We ran HSE06 on MgHgZn₂Se₄ (magnesium mercury zinc selenide) (space group P-4m2) and found that its calculated lowest direct band-gap energy E_dir is 1.659 eV.

We ran HSE06 on Cu2InAlS4 (space group I-42m) and found that its calculated lowest direct band-gap energy E_dir is 1.791 eV.

When magnesium oxide (MgO) (space group P3m1) (in the ZnO lattice) is calculated with HSE06, the calculated lowest direct band-gap energy E_dir is 5.239 eV. Experimentally, unstrained MgO (magnesia, Fm-3m) has a band gap of 7.8 eV.

When InAlSe₃ (indium aluminum selenide) (space group Cc) is calculated with HSE06, the calculated lowest direct band-gap energy E_dir is 2.171 eV.

When In₄P₃As (space group R3m) is calculated with HSE06, the calculated lowest direct band-gap energy E_dir is 0.969 eV.

We ran SCAN on In3Al2P3As2 (space group Imm2) (-1% biaxial strain in the (001) plane) and found that its calculated lowest direct band-gap energy E_dir is 1.171 eV.

When germanium carbide (GeC) (space group P4₂/mnm) is calculated with HSE06, the calculated lowest direct band-gap energy E_dir is 3.241 eV.

We ran M08-SO on CdHg₄SeTe₄ (space group R3m) and found that its calculated lowest direct band-gap energy E_dir is 0.905 eV.

We ran HSE06 on PbSi₅C₆ (space group Pmm2) and found that its calculated lowest direct band-gap energy E_dir is 1.551 eV and its reciprocal of the direction-averaged inverse hole effective mass is 0.654 m_e.

When BeCd2ZnS4 (space group R3m) is calculated with HSE06, the calculated lowest direct band-gap energy E_dir is 2.604 eV.

When BrCl (space group Cmcm) (+1% biaxial strain in the (100) plane, other dimensions held) is calculated with HSE06+D3, the calculated lowest direct band-gap energy E_dir is 3.275 eV.

We ran HSE06 on beta-cristobalite SiO2 (space group I-42d) and found that its calculated lowest direct band-gap energy E_dir is 7.686 eV. Experiment gives SiO2 (P42/mnm) an optical gap of 8.75 eV (single crystal, 290 K, optical absorption threshold).